First-principles data

Crystal; Symmetry; Case; Functional; Remark; Result; measured
SrZn2F6; C2/m; -; GGA-PBEsol; doubtful; hole mass (harmonic mean over directions) 5.335 m_e; -
Ca2Al2S2Se3; P-3m1; -; AK13; -; mean electron effective mass 0.34 electron masses; -
TiPd2Al; P63/mmc; -; r²SCAN; -; density of states within about 0.2 eV of the Fermi level 0.680 states/eV per atom; -
Rh3Ni5; I-4m2; -; PET-OMat-S (machine-learned potential); -; lowest optical phonon at the zone centre (negative if imaginary) 124.1 cm⁻¹; -
Mg5Pd4Pt; P4/mmm; shear strain of +2.25% between the [100] and [001] directions; N12-SX; doubtful; density of states within about 0.2 eV of the Fermi level 0.209 states/eV per atom; -
MgCdC2N4; R-3m; -; r²SCAN; -; mean electron effective mass 0.88 electron masses; -
Sc10Bi5Sb3Te2; Amm2; -; GGA-PBEsol; -; formation energy -0.90 eV per atom; -
C5Cl8F4N2O; C2/c; -; rVV10; -; formation energy -0.18 eV per atom; -
CrAs2; P-6m2; -; DFT-LDA; -; volume 16.3 Å³ per atom; -
BaAs3; C2/m; +2% [001] uniaxial strain; GGA-PBEsol; -; volume 26.9 Å³ per atom; -
YPd5Al4; P4/mmm; -; GGA-PBEsol; -; formation energy -0.88 eV per atom; -
V; Im-3m; -; GGA-PBEsol; -; "density of states within about 0.2 eV of the Fermi level 1.745 states/eV per atom; mean Fermi velocity 4.064 10⁵ m/s; shear modulus (Hill average) 35.12 GPa; Young's modulus (Hill average) 99.48 GPa; elastic constant C11 294.9 GPa; elastic constant C12 149.2 GPa"; shear modulus = 46.4 GPa, Young's modulus = 125 GPa, C11 = 228 GPa (single crystal), C12 = 119 GPa (single crystal, 300 K)